ScAu4Sn (P6/mmm), on the lattice of YAu4Sn; HSEsol; computed energy gap: 0.0 eV
InAl2GaAsSb3 (Pm, #6); SCAN0; computed energy gap: 1.5 eV
intermetallic Nb4Mo (I4/m, #87), +0.5% biaxial strain in the (001) plane; DFT-HSE06; computed energy gap: 0.0 eV
In4AlBi2Sb3 (indium aluminum bismuth antimonide) (P1, #1); DFT-HSE06; computed energy gap: 0.0 eV
Rb2Li2HfSe4 (C222); B3LYP+SOC; computed energy gap: 3.9 eV
ordered AlP0.5Sb0.5 (R3m, #160), at 4 GPa; DFT-HSE06; computed energy gap: 0.9 eV
VWS2Te2 (P3m1); r2SCAN+rVV10; computed energy gap: 0.0 eV
Ta2Nb2CN (Pm), on the lattice of Ta2V2CN; DFT-PBEsol; computed energy gap: 0.0 eV
intermetallic Pd2In3 (P-3m1, #164), -0.8% biaxial strain in the (0001) plane; DFT-PBEsol; computed energy gap: 0.0 eV
intermetallic Mg3Y2Mn (P4/mmm, #123); DFT-r2SCAN (remark: doubtful: it relaxed to a cell whose proportions differ from the given one's by over 8%); computed energy gap: 0.0 eV
LaBi4AgS8 (lanthanum bismuth silver sulfide) (R3m, #160), on the lattice of LaIn4AgS8; DFT-HSE06; computed energy gap: 1.8 eV
MgHg4S4Se (R3m, #160), -0.8% biaxial strain in the (0001) plane; DFT-HSE06; computed energy gap: 0.8 eV
ZnSnP2 (zinc tin phosphide) (P-4m2, #115); HSEsol; computed energy gap: 1.2 eV [measured: ZnSnP2 (I-42d): band gap 1.66 eV]
HgP2 (mercury phosphide) (Pna21, #33); HISS; computed energy gap: 2.3 eV
KYS2 (potassium yttrium sulfide) (P-3m1, #164), on the lattice of KBiS2; DFT (LDA); computed energy gap: 2.3 eV [measured: KYS2 (R-3m): band gap 4.01 eV (doped, band edge in photoluminescence excitation)]
SrCO3 (R3m, #160), -1.5% uniaxial strain along [0001]; DFT-HSE06; computed energy gap: 6.3 eV
ZrTiNi4Si4 (zirconium titanium nickel silicide) (Cmmm, #65); HISS; computed energy gap: 0.0 eV
Ga2AlP2As (P-3m1, #164), at 6 GPa; HSE03; computed energy gap: 0.0 eV
intermetallic Sc2Pd2Zn (Immm, #71); HISS; computed energy gap: 0.0 eV
WMoSi4C6 (P3m1, #156); DFT-PBEsol; computed energy gap: 0.0 eV
ScCoIr2B2 (scandium cobalt iridium boride) (Cccm, #66); DFT-HSE06; computed energy gap: 0.0 eV
cotunnite HfO2 (Pnma), -3% uniaxial strain along [010]; DFT-HSE06; computed energy gap: 4.6 eV [measured: unstrained HfO2 (amorphous): band gap 5.7 eV (electron energy loss spectroscopy)]
RbCdClBr2 (P21/m), -0.75% biaxial strain in the (001) plane; DFT-HSE06; computed energy gap: 4.3 eV
HfSSe (C2/m, #12); DD-r2SCANH; computed energy gap: 1.4 eV
InSb3STe3Se2 (Cm, #8); rVV10; computed energy gap: 0.4 eV
SrCa5P3At3 (Cm, #8), at 6 GPa; DFT-HSE06; computed energy gap: 2.1 eV
intermetallic TaIrRhZn (I-4m2, #119); DFT (LDA); computed energy gap: 0.0 eV
intermetallic ScPdNi4 (F-43m, #216), +3% uniaxial strain along [110], other dimensions held; DFT-HSE06; computed energy gap: 0.0 eV
intermetallic Sc2ZrZn6 (P6/mmm, #191); DFT-r2SCAN; computed energy gap: 0.0 eV
F (R-3m, #166); DFT (LDA); computed energy gap: 1.9 eV
CrCdInF6 (P312); DD-RSH-CAM; computed energy gap: 6.3 eV
ordered Sn0.6Si0.2Ge0.2 (R3m, #160); HISS; computed energy gap: 0.3 eV